{"formula": "GeSSe", "sg": "P3m1, No. 156", "xc": "PBE+D3(BJ)", "mean atomic volume [Å^3/atom]": 21}
{"formula": "BaSrHf2O6", "sg": "Cmmm", "case": "-0.75% uniaxial strain along [100]", "xc": "DFT (PBEsol)", "mean atomic volume [Å^3/atom]": 14}
{"formula": "Cu2PbGeS4", "sg": "I-4, No. 82", "case": "+2.4% biaxial strain parallel to (001)", "xc": "DFT (PBEsol)", "mean atomic volume [Å^3/atom]": 21}
{"formula": "β-Mg3As2", "expt.": "Mg3As2 (Pn-3m): volume = 22.70 Å³/atom (diffraction)", "xc": "PET-OMat-S+D3(BJ) (machine-learned potential)", "mean atomic volume [Å^3/atom]": 21}